| Crystal | Symmetry | System | Theory | Remark | Result | observed |
|---|---|---|---|---|---|---|
| CoZrLiSi | F-43m | - | LDA (VWN) | - | calculated band gap Eg 1.27 eV | - |
| ZnCoLa | P-62m | - | MS2 | doubtful: it includes the strain energy of another functional's geometry | E_form -0.10 eV per atom | - |
| 9R-ZnS | - | - | Stillinger-Weber (force field) | - | atomic volume 19.8 Å³/atom | ZnS (P63mc): volume = 19.81 Å³/atom (diffraction) |
| CrB-type NbB | - | under biaxial strain of +2.25% in the (001) plane | WC | - | density of states within about 0.2 eV of the Fermi energy 0.265 states/eV per atom; average Fermi velocity 5.603 10⁵ m/s; strain energy per atom 20.46 meV per atom; mean biaxial stress (tension positive) 12.09 GPa | - |
| K2CdTiO4 | I-4 | +3.38% shear strain between [001] and [110] | r2SCAN+D3(BJ)-ATM | - | electron effective mass m* 0.71 m_e | - |
| ZnSr3S4 | P4/mmm | - | PBEsol | - | elastic modulus C13 25.26 GPa; elastic modulus C33 124.8 GPa; elastic modulus C44 24.26 GPa; Voigt-Reuss-Hill Poisson ratio ν_VRH 0.254; longitudinal sound velocity vl (polycrystalline) 5.047 km s⁻¹; isotropic aggregate VS 2.899 km s⁻¹ | - |
| PtNiLa2O6 | C2/m | parallel spins | WC | - | net spin moment 0.20 μB/atom | - |
| PdCo3 | Pmmn | - | TASK | - | density of states within about 0.2 eV of the Fermi energy 0.523 states/eV per atom; spin polarisation in the vicinity of the Fermi level -63.40 %; maximum atom-resolved spin moment 1.987 μB | - |
| ZnSn5Se5Te | Pmm2 | - | LDA | - | E_form -0.39 eV per atom | - |
| B13P2 | R-3m | - | SCAN | doubtful: it includes the strain energy of another functional's geometry | E_form 0.08 eV per atom | formation enthalpy = -167 kJ/mol (298 K) |
| Cd2PtO4 | Cmmm | - | PBEsol | - | calculated band gap Eg 0.27 eV | - |
| Ni5PdCo3Fe3 | Pmm2 | at a pressure of 16 GPa | PBEsol | - | atomic volume 10.4 Å³/atom | - |
| scheelite-type CaMoO4 | I41/a | +0.8% biaxial strain in the (100) plane | HSEsol | - | calculated smallest direct gap 4.985 eV | unstrained CaMoO4 (I41/a): band gap = 4.76 eV (single crystal, optical absorption edge) |
| SnZrS2Se2 | P3m1 | under biaxial strain of +2.4% in the (0001) plane | r2SCAN+D3(BJ) | - | calculated band gap Eg 0.89 eV | - |
| Ag3Cs2FrSb2 | R-3m | - | PET-MAD-S 1.6 (machine-learned potential) | - | lowest zone-center optical phonon frequency (negative if imaginary) 25.58 cm-1 | - |
| NbRbCsCl4Br2 | I-4m2 | - | PBEsol | - | calculated band gap Eg 0.00 eV | - |
| BAl4P4As | I-4 | - | r2SCAN | - | electron effective mass m* 0.32 m_e | - |
| antiperovskite Li3SeH | - | under biaxial strain of +0.5% in the (111) plane | HSE06 | - | calculated smallest direct gap 5.035 eV; strain energy per atom 0.193 meV per atom; mean biaxial stress (tension positive) 0.597 GPa | - |
| PtVNb2 | P4_2/mmc | in the ferromagnetic phase | PBEsol | - | lattice constant a 5.043 Å; cell parameter along the c axis 4.990 Å; crystallographic density Dx 11.30 g/cc; ⟨dNN⟩ 2.572 Å | - |
| CuSe2F | C222_1 | - | SG4 | - | calculated band gap Eg 0.00 eV | - |
| NaScBi2O6 | R3 | - | LDA | doubtful: it includes the strain energy of another functional's geometry | E_form -2.05 eV per atom | - |
| SrB2S4 | Cccm | - | r2SCAN | - | calculated smallest direct gap 2.755 eV | - |
| Dy2La2Ge2O | I4/mmm | - | SevenNet-0 (machine-learned potential) | - | elastic modulus C44 11.77 GPa; Voigt-Reuss-Hill Poisson ratio ν_VRH 0.376; longitudinal sound velocity vl (polycrystalline) 3.769 km s⁻¹; isotropic aggregate VS 1.682 km s⁻¹; ΘD (elastic) 194.3 K | - |
| CoNbSe2 | P-4m2 | under biaxial strain of +2.4% in the (001) plane | rVV10 | - | atomic volume 22.2 Å³/atom | - |